First-principles data

crystal  space group  system  experimental value  theory  remark  result
hafnium titanium nitride (Hf3Ti4N7)  C2/m  -  -  WC  -  V/N 10.4 Å3/atom
SbTe4  P4/mcc  -  -  GGA-PBE  -  V/N 33.9 Å3/atom
cesium lanthanum zirconium oxide (CsLaZr2O6)  Amm2  uniaxial [010] strain of -3%  -  GGA-PBE  -  longest Cs–X distance (X = first-shell neighbor) 3.717 Å; mean lateral strain ε_lat 0.766 %
HZO  I41/a  uniaxial [001] strain of +1%  -  optB88-vdW  -  effective mass of electrons 0.88 m0
CdHgSTe  P3m1  -  -  PW91  -  V/N 31.4 Å3/atom
B1 indium(III) nitride  -  -  -  r²SCAN  doubtful: it includes the strain energy of another functional's geometry  energy relative to wurtzite 172.5 meV/atom
hafnium niobium oxide (HfNb3O8)  R-3m  -  -  MACE-MPA-0 (machine-learned potential)  without LO-TO splitting  ω_max(Γ) 541 cm⁻¹
zirconium(IV) sulfide  I41/amd  -  ZrS2 (P-3m1): formation enthalpy -135.3 kcal/mol (298 K)  GGA-PBEsol  doubtful: it includes the strain energy of another functional's geometry  E_form -1.49 eV/atom
copper zinc chromium oxide (CuZnCr4O8)  F-43m  -  -  PBE+U  -  E_form -2.09 eV/atom
zirconium triselenide  -  two-dimensional crystal, biaxially strained in plane by +1.6%  -  PET-MAD-S 1.6 (machine-learned potential)  -  strain energy 4.145 meV/atom; average in-plane stress (tensile positive) 1.548 N/m
HfTiC2  C2/m  +3.6% biaxial strain in the (100) plane, other dimensions held  -  r²SCAN  doubtful  strain energy 52.38 meV/atom
alpha-sodium trioxovanadate(V)  -  under biaxial strain of -2% in the (001) plane  -  GGA-PBE  -  longest Na–X distance (X = first-shell neighbor) 2.664 Å; strain perpendicular to the (001) plane 0.877 %
intermetallic Ag3Cu3Sn2  Pm  -  -  PET-MAD-S 1.6 (machine-learned potential)  -  G_VRH 24.28 GPa; Hill-averaged Young's modulus 67.15 GPa
Rb2PdF6  Fm-3m  -1% biaxial strain in the (001) plane  -  HSE06@PBE  -  theoretical minimum direct band gap 4.468 eV
copper hafnium nitride (CuHfN2)  P3m1  uniaxial [0001] strain of -4.5%  -  GGA-PBE  -  V/N 11.6 Å3/atom
copper strontium hydride (CuSrH3)  Pm-3m  -  -  GGA-PBEsol  -  E_form -0.38 eV/atom
NbMoSe4  -  sheet, -0.8% biaxial strain in its plane  -  GGA-PBEsol  -  density of states within about 0.2 eV of the Fermi energy 0.702 states/eV per atom; strain energy 1.753 meV/atom; average in-plane stress (tensile positive) -0.952 N/m
ZrTi3O8  P2/m  -2% biaxial strain in the (010) plane  -  GFN1-xTB (tight binding)  -  strain energy 7.736 meV/atom; avg. in-plane stress (+ = tension) -6.469 GPa
B2 WMo  -  -  -  revTPSS  doubtful: it includes the strain energy of another functional's geometry  energy relative to the ordered Cmmm structure -2.629 meV/atom
Cd2AsBr  -  two-dimensional crystal  -  r²SCAN  doubtful  E_vac − E_VBM 4.58 eV
WMoSSe3  P3m1  under biaxial strain of +1% in the (0001) plane  -  GFN1-xTB (tight binding)  -  V/N 19.1 Å3/atom
WMoSe4  P-6m2  -  -  PBE+rVV10L  -  V/N 20.8 Å3/atom
Mo3ReS5Se3  P3m1  (0001) in-plane biaxial strain of +1.6%, no out-of-plane cell relaxation  -  LAK  -  theoretical bandgap 0.00 eV
germanium-II  -  -  Ge (Fd-3m): volume 22.64 Å³/atom (298 K, diffraction)  LDA  -  V/N 18.5 Å3/atom
aluminum vanadium carbide (AlVC2)  P63mc  -  -  optB88-vdW  -  V/N 11.8 Å3/atom
potassium lead copper chloride (K2PbCuCl6)  Fm-3m  -  -  revPBE  -  V/N 30.3 Å3/atom
NbZrS2Te2  -  two-dimensional crystal, biaxially strained in plane by +2.4%  -  LDA  -  E_vac − E_F 5.10 eV
hafnium monocarbide  R3m  -  -  GGA-PBE  -  V/N 15.9 Å3/atom
ottemannite Sn2S3  Pnma  -  -  LDA  doubtful  effective mass of electrons 0.53 m0
Sn2PtS5Se  Cm  -  -  GGA-PBE  doubtful: the k-points may have missed a band edge, or a crossing of bands  effective mass of electrons 0.71 m0
HgMnTe2  P-3m1  on the lattice of CdMnTe2  -  WC  -  net magnetization 0.87 μB/atom
BaSrF2I2  R-3m  -  -  GGA-PBEsol  -  lattice parameter a 4.261 Å; c-axis length 36.16 Å; ρ_calc 4.527 g/cc; mean nearest-neighbor separation 2.949 Å